Simulation summary

crystal	space group	system	experimental value	method	remark	result
GaS	R-3m	-	GaS (3-layer polytype, R-3m): band gap = 2.55 eV (film, room-temperature photoluminescence)	HSE06@PBE	-	calculated largest E_g near the Fermi energy 2.278 eV; calculated highest occupied to lowest unoccupied eigenvalue gap 2.278 eV
TlSe-type indium(II) telluride	-	Al_In center (4-fold site), 6.25% Al-doped	undoped InTe (I4/mcm): band gap = 0.22 eV (polycrystal, optical absorption)	SCAN	-	calculated largest E_g near the Fermi energy 0.214 eV; calculated highest occupied to lowest unoccupied eigenvalue gap 0.214 eV
SnGe3Si2N8	#6	-	-	PBE	-	calculated largest E_g near the Fermi energy 1.979 eV; calculated highest occupied to lowest unoccupied eigenvalue gap 1.979 eV
In2SeS	R3m	Cl substituting for Se, 14.3% Cl	-	PBE+D3(BJ)	-	calculated largest E_g near the Fermi energy 0.449 eV; calculated highest occupied to lowest unoccupied eigenvalue gap 0.000 eV
ordered Ga0.25Al0.75N	#8	-	Ga0.25Al0.75N (alloy, wurtzite, P63mc): band gap = 5.25 eV (film, 300 K, deep-UV photoluminescence)	PBE	-	calculated largest E_g near the Fermi energy 3.342 eV; calculated highest occupied to lowest unoccupied eigenvalue gap 3.342 eV
WSSe	-	Cr_W center in a sheet, 25% Cr-doped	-	HSEsol	doubtful	calculated largest E_g near the Fermi energy 1.656 eV; calculated highest occupied to lowest unoccupied eigenvalue gap 1.656 eV
YSc3AlN5	#8	neutral N_i center, 30 atoms/cell	-	PBE0	doubtful: the run may have ended in a false, metastable or unconverged electronic or spin state	calculated largest E_g near the Fermi energy 0.243 eV; calculated highest occupied to lowest unoccupied eigenvalue gap 0.000 eV; net spin magnetic moment per cell 0.500 μ_B; maximum local spin moment 0.123 μ_B
zinc blende aluminium phosphide	#216	-	band gap = 2.45 eV (zincblende, 298 K, indirect)	r2SCAN	-	calculated largest E_g near the Fermi energy 1.965 eV; calculated highest occupied to lowest unoccupied eigenvalue gap 1.965 eV
Hf2GeSiO8	#82	neutral V_O center (next to 1 Si), 24 atoms/cell	-	PBEsol	-	calculated largest E_g near the Fermi energy 2.255 eV; calculated highest occupied to lowest unoccupied eigenvalue gap 2.255 eV
HfSi5N8	#82	neutral V_N center (next to 2 Si), 28 atoms/cell	-	PBEsol	-	calculated largest E_g near the Fermi energy 1.125 eV; calculated highest occupied to lowest unoccupied eigenvalue gap 0.084 eV
SnSi9	Cm	neutral Si vacancy (site 3 of 9), 30-atom cell	-	mBJ	-	calculated largest E_g near the Fermi energy 0.254 eV; calculated highest occupied to lowest unoccupied eigenvalue gap 0.000 eV
beta-silver(I) iodide	#186	Zn_Ag center, 5.56% Zn-doped	undoped AgI (wurtzite, P63mc): band gap = 2.8 eV (300 K)	WC	doubtful: the moment doesn't fit the electron count, so bands are partly filled on this k-mesh	calculated largest E_g near the Fermi energy 1.251 eV; calculated highest occupied to lowest unoccupied eigenvalue gap 0.000 eV
Y2TaNbO8	C2	-	-	AM05	-	calculated largest E_g near the Fermi energy 3.654 eV; calculated highest occupied to lowest unoccupied eigenvalue gap 3.654 eV
LiNbO3-type lithium metatantalate	-	Ti_Ta center, sublattice concentration 1/8	undoped LiTaO3 (R3c): band gap = 4.7 eV	PBEsol	-	calculated largest E_g near the Fermi energy 3.465 eV; calculated highest occupied to lowest unoccupied eigenvalue gap 0.000 eV
Sc2Ge2Te5	#164	-	-	HSE06	-	calculated largest E_g near the Fermi energy 1.034 eV; calculated highest occupied to lowest unoccupied eigenvalue gap 1.034 eV
TaNbO5	#6	neutral Ta_i center, 28 atoms/cell	-	optB88-vdW	doubtful: the moment doesn't fit the electron count, so bands are partly filled on this k-mesh	calculated largest E_g near the Fermi energy 2.072 eV; calculated highest occupied to lowest unoccupied eigenvalue gap 0.000 eV
In3GaSe2S2	#156	neutral S_Se center (site 2 of 2), 32 atoms/cell	-	HSE06@PBE	-	calculated largest E_g near the Fermi energy 1.147 eV; calculated highest occupied to lowest unoccupied eigenvalue gap 1.147 eV
Al2AsSb	P3m1	-	-	HSE06@PBE	-	calculated largest E_g near the Fermi energy 1.056 eV; calculated highest occupied to lowest unoccupied eigenvalue gap 1.056 eV
2H-Si0.5Ge0.5	-	-	Si0.5Ge0.5 (alloy, amorphous): optical gap = 1.43 eV (film, hydrogenated a-Si,Ge:H, about 50 at.% Ge, magnetron sputtered, Tauc plot)	GFN1-xTB (tight binding)	-	calculated largest E_g near the Fermi energy 0.460 eV; calculated highest occupied to lowest unoccupied eigenvalue gap 0.460 eV
ordered Ga0.5Al0.5N	#123	+0.8% biaxial strain in the (001) plane	-	PBE0	-	calculated largest E_g near the Fermi energy 3.200 eV; calculated highest occupied to lowest unoccupied eigenvalue gap 3.200 eV
tantalum(V) oxide	#65	-	Ta2O5 (phase not stated): band gap = 4.0 eV (n-type)	HSEsol	-	calculated largest E_g near the Fermi energy 3.510 eV; calculated highest occupied to lowest unoccupied eigenvalue gap 3.510 eV
MgCd2SeTe2	#156	-	-	HSE06	-	calculated largest E_g near the Fermi energy 1.377 eV; calculated highest occupied to lowest unoccupied eigenvalue gap 1.377 eV
zinc-blende SnC	F-43m	neutral H interstitial, 32-atom cell	-	LDA	-	calculated largest E_g near the Fermi energy 0.851 eV; calculated highest occupied to lowest unoccupied eigenvalue gap 0.000 eV
tetragonal strontium dicarbide	-	Y_Sr center, sublattice concentration 1/8	-	r2SCAN+rVV10	doubtful: the moment doesn't fit the electron count, so bands are partly filled on this k-mesh	calculated largest E_g near the Fermi energy 1.517 eV; calculated highest occupied to lowest unoccupied eigenvalue gap 0.000 eV